CaHf2Ni9 [R-3m] | r2SCAN | mean atomic volume: 13 Å3/atom
Sr3In7Ga4 [C2/m] | r2SCAN | mean atomic volume: 26 Å3/atom
AuVTe4 [C2/m] | r2SCAN+rVV10 | mean atomic volume: 27 Å3/atom
AuInBi [C2/m] | r2SCAN+rVV10 | mean atomic volume: 26 Å3/atom
La2Mg16Rh [R3m] | r2SCAN | mean atomic volume: 24 Å3/atom
MnCo3Si4 [R3] | r2SCAN | mean atomic volume: 11 Å3/atom
Pd2Pt3 [I4/mmm] | r2SCAN | mean atomic volume: 15 Å3/atom
Li3Y3HfS8 [R-3m] | r2SCAN | mean atomic volume: 21 Å3/atom
Ca2In3Ge2 [Cmmm] | r2SCAN | mean atomic volume: 25 Å3/atom
Cs2BaOsO6 [Fm-3m] | r2SCAN | mean atomic volume: 18 Å3/atom
SrNpZrO6 [P-31c] | r2SCAN | mean atomic volume: 16 Å3/atom
VPd12Au3 [P4/mmm] | r2SCAN | mean atomic volume: 15 Å3/atom
FrCe2Br8 [P-1] | r2SCAN+U | mean atomic volume: 39 Å3/atom
Sc2SbN [P4/nmm] | r2SCAN | mean atomic volume: 19 Å3/atom
In2USnBr8 [P-1] | r2SCAN+U | mean atomic volume: 39 Å3/atom
Rb3Na3MnBr8 [R-3m] | r2SCAN+U+rVV10 | mean atomic volume: 33 Å3/atom
C8H8Cl2CoN2S2 [C2/c] | r2SCAN+rVV10 | mean atomic volume: 12 Å3/atom [expt.: volume 12.97 Å³/atom (293 K, diffraction)]
BaSrCaWO6 [F-43m] | r2SCAN | mean atomic volume: 14 Å3/atom
FeRh12Pt3 [P4/mmm] | r2SCAN | mean atomic volume: 14 Å3/atom
Mn2CrSe4 [P-1] | r2SCAN | mean atomic volume: 20 Å3/atom
V2RhIr9 [P4/mmm] | r2SCAN | mean atomic volume: 14 Å3/atom
Ba2NiZn2 [R-3m] | r2SCAN | mean atomic volume: 30 Å3/atom
SrCu2Sn [R-3m] | r2SCAN | mean atomic volume: 23 Å3/atom
Ba2PtAuIn4 [Amm2] | r2SCAN | mean atomic volume: 28 Å3/atom